DFT results

Mg<sub>7</sub>La (P4/mmm), under +2% of biaxial strain in the (001) plane | PBEsol | a: 5.069 Å | length of lattice vector c: 7.784 Å
BaTiO3 (Pm), neutral Ti vacancy, 30-atom cell, from the pure elements | PET-OMat-S+D3(BJ) (machine-learned potential) (remark: doubtful) | formation energy E<sub>f</sub>: 14.15 eV
V3Si4As2 (C222) | PBEsol | density of states within about 0.2 eV of the Fermi energy: 0.395 states/eV per atom
Pb2TeS (R-3m), neutral O interstitial, 28-atom cell, from the pure elements | PBEsol | formation energy E<sub>f</sub>: -0.45 eV
delta1-MoN | MACE-MPA-0 (machine-learned potential) | V/N: 9.9 Å^3/atom; vs expt.: MoN (P63mc): volume 10.01 Å³/atom (diffraction)
TaNbP2 (P-6m2), (11-20) surface, 6.6 Å film | PBE | density of states within about 0.2 eV of the Fermi energy: 0.623 states/eV per atom
K<sub>2</sub>TiF<sub>6</sub> (P-3m1), (10-10) surface plane, 9.9 Å film | r2SCAN+D3(BJ)-ATM | conduction band minimum below the vacuum level: 2.39 eV
SnGe2 (P3m1), (11-20) surface, 8.5 Å film, hydrogen-capped | PET-OMat-S (machine-learned potential) | surface formation energy with respect to the bulk and H<sub>2</sub> molecules: 0.280 J/m^2